Simulation summary

formula  symmetry  system  method  calculated VBM–CBM gap [eV]  lab value
Cd3ZnS4  P-43m  +1.5% shear strain between [001] and [110]  HSE06@PBE  2.3  -
monoclinic Hf₃GeO₈  P2/m, No. 10  -  SCAN  2.8  -
trigonal TiSnS₄  P3m1, No. 156  P = 0.5 GPa  LDA  0.2  -
monoclinic Ni₃Se₄  -  -  LAK  0.0  band gap = 0 eV (metallic, no gap)
trigonal Ga₃B₃N₅As  P3m1, No. 156  under biaxial strain of +1.5% in the (0001) plane, other dimensions fixed  r²SCAN+rVV10  0.0  -
SrTiO3  Amm2  at 4.5 GPa  PBEsol  1.9  SrTiO3 (perovskite): band gap = 3.2 eV (n-type anode, band-gap light photon energy)
rhombohedral BiSb₃SeTe₅  R3m, No. 160  uniaxially strained by +1.5% along [001]  LDA  0.2  -
monoclinic Ta₂NbAsO₁₀  Pm, No. 6  -  AM05  0.0  -
Mg2SnGeN4  Pc  +2% uniaxial strain along [001]  HSE06@PBE  2.9  -
orthorhombic InSn  Cmme, No. 67  under biaxial strain of -4.5% in the (100) plane, other dimensions fixed  PBE  0.0  unstrained InSn (phase not stated): band gap = 0 eV (a metal, no gap)
β-NaFeO2-type ZnGeN₂  -  (001) in-plane biaxial strain of -2%  r2SCAN  2.2  unstrained ZnGeN2 (Pna21): band gap = 3.4 eV (direct)
Li2MnO2  P-3m1  -  vdW-DF  1.5  -
trigonal CdZn₃Te₄  P3m1, No. 156  -  WC  1.1  -
Zn2HfSnO6  R3  +2% biaxial strain in the (0001) plane  PBE  2.2  -
TaWS2Te2  P-6m2  -  revTPSS  0.0  -
rhombohedral Pb₂Sn₂S₃Se  R3m, No. 160  under +5.4% shear between [0001] and [11̄00]  HSE06  0.5  -